Compound & Space group & Case & Theory & Remark & Result & observed \\
\hline
CaSrZr$_2$O$_6$ & Amm2, No. 38 & - & DFT (PBE) & - & density 4.668 g/cm³; mean distance to the nearest neighbour 2.117 Å; lattice constant a 8.257 Å; lattice constant b 5.830 Å; lattice constant c 6.002 Å; mean distance from the Ca site to its 12 nearest neighbours 2.937 Å & - \\
Ti₂MoCN₂ & Imm2 & - & DFT (PBEsol) & - & density 6.649 g/cm³; mean distance to the nearest neighbour 2.097 Å; lattice constant a 3.007 Å; lattice constant b 4.243 Å; lattice constant c 9.071 Å; mean distance from the Mo site to its 6 nearest neighbours 2.157 Å & - \\
Ga$_2$Al$_2$PN$_3$ & Pmm2, No. 25 & - & DFT (PBE) & - & energy of formation -0.66 eV per atom & - \\
Ca$_2$H$_3$PO$_6$ & P-62m, No. 189 & +3.6% uniaxial strain along [0001] & r2SCAN meta-GGA & - & lattice constant a 6.457 Å; lattice constant c 3.539 Å; density 2.731 g/cm³; mean distance to the nearest neighbour 1.398 Å; shortest distance from P to its first shell of neighbours 1.475 Å; longest distance from P to its first shell of neighbours 1.475 Å & - \\
K$_2$TaSbO$_6$ & Fm-3m, No. 225 & - & DFT (PBEsol) & - & bulk modulus 185 GPa & - \\
scandium phosphide & P6$_3$/mmc, No. 194 & - & DFT-LDA & - & energy of formation -1.33 eV per atom & ScP (Fm-3m): formation enthalpy = -343 kJ/mol (298 K, Knudsen effusion at 1767-2209 K) \\
Al$_4$HfZrC$_5$ & R3m, No. 160 & - & rSCAN & doubtful: it includes the strain energy of another functional's geometry & energy of formation -0.60 eV per atom & - \\
cesium hexachloroplatinate & Fm-3m, No. 225 & - & HSEsol & - & calculated smallest direct gap 3.430 eV & optical gap = 2.16 eV (powder) \\
ordered ZnS$_{0.5}$Se$_{0.5}$ & P3m1, No. 156 & +3% uniaxial strain along [11-20], other dimensions held & PET-OMat-S (machine-learned potential) & - & energy relative to the unstrained cell 6.182 meV/atom; uniaxial stress, positive in tension 2.916 GPa & - \\
Zr$_2$TaNbN$_4$ & Pmm2, No. 25 & +2% biaxial strain in the (001) plane, other dimensions held & r2SCAN meta-GGA & - & mean distance to the nearest neighbour 2.249 Å; shortest distance from N to its first shell of neighbours 2.216 Å; longest distance from N to its first shell of neighbours 2.325 Å & - \\
2H-aluminum phosphide & - & -1% uniaxial strain along [1-100] & GW (G0W0 from PBE) & - & calculated smallest direct gap 3.342 eV & unstrained AlP (zincblende, F-43m): smallest direct gap = 3.62 eV (298 K) \\
Ni9Sn2Sb & I4/mmm & -3% uniaxial strain along [100] & DFT (PBE) & doubtful: the average over energy may be far from the value at the Fermi level itself, and can even change the other way & density of states within about 0.4 eV of the Fermi level 0.860 states/eV per atom & - \\
indium monoselenide & - & sheet & r2SCAN meta-GGA & - & electron affinity 4.38 eV & - \\
tetragonal SRO & I4/mcm, No. 140 & +2% biaxial strain in the (001) plane & MACE-MPA-0 (machine-learned potential) & - & energy relative to the unstrained cell 5.172 meV/atom; mean in-plane stress, positive in tension 3.257 GPa & - \\
YRu$_3$Si$_2$ & P6/mmm, No. 191 & on the lattice of YRu3Al2 & revPBE & - & density of states within about 0.2 eV of the Fermi level 0.982 states/eV per atom; spin polarisation near the Fermi level -1.97 %; largest spin moment on one atom 0.084 μB & - \\
GeSn$_2$N$_4$ & P2$_1$/m, No. 11 & +1.8% shear strain between [100] and [010] & DFT (PBEsol) & - & mean electron mass 0.13 electron masses & - \\
ordered Sc$_{0.25}$In$_{0.75}$N & Pm-3m, No. 221 & - & r2SCAN meta-GGA & - & Poisson's ratio (Hill average) 0.256; longitudinal speed of sound in a polycrystal 6.764 km/s; transverse speed of sound in a polycrystal 3.874 km/s; elastic Debye temperature 553.5 K & - \\
CoCl2 & - & sheet, +4% uniaxial strain along a shortest lattice vector & HSE06 hybrid DFT & - & largest spin moment on one atom 2.647 μB & - \\
Hf$_3$Ni$_2$Si$_3$ & Cmcm, No. 63 & - & DFT (PBEsol) & - & density of states within about 0.4 eV of the Fermi level 0.504 states/eV per atom & - \\
cubic cesium lead bromide & Pm-3m, No. 221 & +3% uniaxial strain along [110], other dimensions held & r2SCAN meta-GGA & doubtful: the result may have an error that comes from the set-up or the analysis & mean electron mass 0.26 electron masses & - \\
MgCu$_2$O$_3$ & Cmc2$_1$, No. 36 & - & DFT (PBEsol) & - & density of states within about 0.4 eV of the Fermi level 0.788 states/eV per atom; spin polarisation near the Fermi level -33.82 %; largest spin moment on one atom 0.463 μB & MgCu2O3 (Pmmn): ordered moment = 0.32 μB (for Cu) \\
Nd$_2$NiO$_4$ & Fmmm, No. 69 & - & r2SCAN meta-GGA & - & net moment 0.00 μB per atom & - \\
monoclinic HfO2 & P21/c & -3% uniaxial strain along [010] & vdW-DF-cx & - & mean electron mass 2.55 electron masses & - \\
CdZnSe2 & P3m1 & - & r2SCAN meta-GGA & - & shear modulus (Hill average) 20.34 GPa; Young's modulus (Hill average) 54.46 GPa; elastic constant C11 81.69 GPa; elastic constant C12 43.51 GPa; elastic constant C13 37.72 GPa & - \\
GaBSF$_4$ & F-43m, No. 216 & - & DFT (PBEsol) & - & volume 12.1 Å³ per atom & - \\
YCd$_3$ & Fm-3m, No. 225 & at 3 GPa & DFT (PBEsol) & without LO-TO splitting & top optical phonon 173 cm⁻¹ & - \\
NaMnBi & P4/nmm, No. 129 & +1.5% biaxial strain in the (110) plane & DFT (PBE) & - & net moment 0.00 μB per atom & - \\
ordered Al$_{0.25}$In$_{0.75}$N & Pm-3m, No. 221 & - & SevenNet-l3i5 (machine-learned potential) & - & shear modulus (Hill average) 94.00 GPa; Young's modulus (Hill average) 241.5 GPa; elastic constant C11 295.1 GPa; elastic constant C12 133.0 GPa; elastic constant C44 103.8 GPa & - \\
KLiBi2O6 & R3m & - & r2SCAN meta-GGA & - & density 6.259 g/cm³; mean distance to the nearest neighbour 2.135 Å; lattice constant a 5.829 Å; lattice constant c 15.15 Å; mean distance from the Bi site to its 3 nearest neighbours 2.122 Å & - \\
ordered In$_{0.25}$Al$_{0.75}$N & P3m1, No. 156 & at 4 GPa & PET-OMat-S (machine-learned potential) & - & volume 11.6 Å³ per atom & - \\
InBiS$_2$ & P3m1, No. 156 & - & PET-OMAD-S (machine-learned potential) & - & elastic constant C11 16.30 GPa; elastic constant C12 19.89 GPa; elastic constant C13 6.95 GPa; elastic constant C33 8.90 GPa; elastic constant C44 -3.20 GPa & - \\
GeC$_7$ & P-43m, No. 215 & - & DFT (PBE) & - & mean electron mass 0.43 electron masses & - \\